DFT results

- sodium lithium thallium bromide (Na2LiTl2Br5) (No. 12): HSEsol volume 28.9 Å³ per atom
- bismuth niobium oxide (BiNbO4) (No. 60): DFT-PBEsol volume 14.0 Å³ per atom [lab value: BiNbO4 (P-1): volume = 13.55 Å³/atom (diffraction)]
- InSb-I, under uniaxial strain of +1% in the [110] direction: hybrid DFT (HSE06) (remark: doubtful: the k-mesh, or the interpolation on it, may be too coarse) volume 35.1 Å³ per atom [lab value: unstrained InSb (F-43m): volume = 33.98 Å³/atom (diffraction)]
- strontium magnesium gold germanide (SrMgAuGe2) (No. 119): r2SCAN+SOC volume 21.6 Å³ per atom
- Hf3NbC2N2 (No. 99): DFT (r2SCAN) volume 11.8 Å³ per atom
- Nb-Rh-Cu compound NbRhCu4 (No. 216), under 3 GPa pressure: DFT-PBEsol volume 12.3 Å³ per atom
- Pd-Au-Zn compound PdAuZn (No. 107): SOGGA11 volume 15.7 Å³ per atom
- scandium zirconium nitride (ScZr2N3) (No. 71): DFT (r2SCAN) volume 11.8 Å³ per atom
- ordered RbIn2I0.5Cl0.5Br2 (No. 65): hybrid DFT (HSE06) volume 40.0 Å³ per atom
- L12 Fe3Pt (Pm-3m), -1.5% biaxial strain in the (111) plane: DFT (r2SCAN) volume 13.1 Å³ per atom [lab value: unstrained Fe3Pt (Pm-3m): volume = 12.97 Å³/atom (diffraction)]
- In2STe2 (No. 8): DFT (r2SCAN) volume 34.1 Å³ per atom
- Bi3SbSeTe5 (No. 8): SevenNet-0+D3(BJ) (machine-learned potential) volume 32.1 Å³ per atom
- ZnSiSb2 (I-42d): DFT-PBEsol volume 27.1 Å³ per atom
- barium lanthanum gold telluride (BaLaAuTe3) (No. 63): MACE-MPA-0 (machine-learned potential) volume 34.6 Å³ per atom
- Pt-Ga compound Pt5Ga (No. 65): DFT-PBEsol volume 14.8 Å³ per atom
- Ca2Pd (I4/mcm): DFT-PBEsol volume 26.3 Å³ per atom
- AgCuHgSnS4 (No. 82), +1% equibiaxial strain in (100): DFT (r2SCAN) volume 23.1 Å³ per atom
- vanadium silicide (V3Si) (No. 123): DFT (r2SCAN) volume 13.0 Å³ per atom [lab value: V3Si (Pm-3n): volume = 13.15 Å³/atom (diffraction)]
- rhombohedral EuOF: hybrid DFT (HSE06) volume 14.0 Å³ per atom
- Mg-Zr compound MgZr3 (No. 139), +1.5% equibiaxial strain in (001): DFT (LDA) volume 21.4 Å³ per atom
- CdPb4S2Se3 (No. 44): PET-MAD-S 1.6 (machine-learned potential) volume 35.7 Å³ per atom
- Ta-Nb-Cr-Mo compound TaNb2Cr2Mo (No. 65): DFT (r2SCAN) volume 15.4 Å³ per atom
- HgO2 (Pa-3), at 10 GPa: BEEF-vdW volume 13.5 Å³ per atom [lab value: HgO2 (Pbca) at ambient pressure: volume = 14.62 Å³/atom (diffraction)]
- rhombohedral LaGaO3 (R-3c), at 15 GPa: AM05 volume 11.0 Å³ per atom [lab value: LaGaO3 (R-3c) at ambient pressure: volume = 11.91 Å³/atom (diffraction)]
- chromium niobium hafnium nitride (CrNbHfN3) (No. 44): hybrid DFT (HSE06) volume 10.5 Å³ per atom
- LaAs2O4I (No. 123): SCAN volume 16.5 Å³ per atom
- Heusler Co2MnSb: r2SCAN+rVV10 volume 13.2 Å³ per atom
- Hf-Zr compound HfZr2 (No. 191), -1% equibiaxial strain in (0001): TM volume 21.9 Å³ per atom
- BaZnAl3 (I4mm): r2SCAN+SOC volume 22.7 Å³ per atom
- CuGeAsTe (No. 160): hybrid DFT (HSE06) volume 24.6 Å³ per atom
- CuAu-ordered Ga0.5Al0.5As (No. 115), under 2 GPa pressure: PET-MAD-S 1.6 (machine-learned potential) volume 22.2 Å³ per atom
- Pt-Pd-Cd compound PtPdCd (No. 12): PET-OMat-S (machine-learned potential) volume 16.8 Å³ per atom